Within r2SCAN+rVV10, Ti<sub>3</sub>W<sub>2</sub>O<sub>11</sub>Cl<sub>2</sub> (space group P-1, No. 2) is found to have an atomic volume of 14.3 A^3/atom.
Within r2SCAN+U, Mn<sub>5</sub>O<sub>8</sub> (space group C2/m, No. 12) is found to have an atomic volume of 10.5 A^3/atom. In experiments on it, the volume is 10.42 Å³/atom (diffraction).
Within r2SCAN meta-GGA, ScPtGe (space group Pnma) is found to have a density of 9.88 g/cc, a ΔE vs. competing phases of 31 meV per atom, a cohesive energy (E<sub>coh</sub>) of 5.65 eV per atom and a DOS at the Fermi level of 0.41 per eV per atom.
Within r2SCAN+rVV10, Cs<sub>2</sub>PdO<sub>2</sub> (space group Immm, No. 71) is found to have a ΔE<sub>f</sub> of -1.13 eV per atom.
MoMn<sub>2</sub>FeAs<sub>2</sub> (space group P-4m2, No. 115) was studied in r2SCAN meta-GGA, where its atomic volume equals 15.2 A^3/atom.
Within r2SCAN+rVV10, γ-InSe (space group R3m, No. 160) is found to have an atomic volume of 29.4 A^3/atom.
Within r2SCAN+rVV10, NaVF3 (space group Fdd2) is found to have a largest local moment of 2.25 μ_B, a μ_0M_s of 0.00 T and a ferromagnetic stabilization energy relative to the lowest competing magnetic order of -37 meV per magnetic atom.
MgRu<sub>4</sub>Sn<sub>3</sub> (space group R-3m, No. 166) was studied in r2SCAN meta-GGA, where its calculated bandgap energy equals 0.00 eV.
Cr<sub>2</sub>O<sub>3</sub>(AsO<sub>4</sub>) (space group P1, No. 1) was studied in r2SCAN+U, where its density equals 3.41 g/cc and its ΔE vs. competing phases equals 35 meV per atom.
Within r2SCANh, Ba<sub>3</sub>MgTa<sub>2</sub>O<sub>9</sub> (space group P-3m1, No. 164) is found to have a net spin moment of 0.00 μB/atom.
K3NaFeCl6 (space group P21/m) was studied in r2SCAN+U, where its ΔE<sub>f</sub> equals -1.84 eV per atom.
Within r2SCAN+U+rVV10, CrVMo2O6 (space group R3, No. 146) (remark: the magnetic order is undecided) is found to have a net spin moment of 0.00 μB/atom.